Simulation summary

Crystal & Space group & Method & Atomic volume [Å3/atom] & observed \\
\hline
GdPt8 & I4/mmm, tetragonal & PBE & 16.6 & - \\
Nb2Mo3O14 & Cm, monoclinic & r2SCAN+U & 14.1 & - \\
Li3AgI4 & Pmn21, orthorhombic & r2SCAN+rVV10 & 32.6 & - \\
Li2Ho3F11 & P1 & r2SCAN & 12.9 & - \\
CeScPt4 & F-43m, cubic & r2SCAN & 18.4 & - \\
NaCuO & P63/mmc, hexagonal & r2SCAN & 14.2 & NaCuO (I4/m): volume 15.31 Å³/atom (diffraction) \\
Sc2OsGa & P4/mmm, tetragonal & r2SCAN & 17.6 & - \\
holmium lithium fluoride (LiHoF4) & P2/m, monoclinic & r2SCAN+rVV10 & 11.7 & - \\
LiCa2H4 & I4/mmm, tetragonal & r2SCAN & 11.7 & - \\
RbLuHf2O6 & Pmc21, orthorhombic & r2SCAN+rVV10 & 13.1 & - \\
RbLuTe2 & R-3m, rhombohedral & PBE & 36.8 & - \\
Tl2W6Te3S3 & P-62m, hexagonal & r2SCAN & 24.6 & - \\
Ni3Pt & Pnma, orthorhombic & r2SCAN & 12.0 & - \\
Mn6ZnBi6 & P-62m, hexagonal & r2SCAN & 23.6 & - \\
CsCl-type LiAg & - & r2SCAN & 15.5 & volume 15.90 Å³/atom (diffraction) \\
sodium vanadium trioxide (NaVO3) & Pnma, orthorhombic & PBE & 14.7 & volume 13.85 Å³/atom (diffraction) \\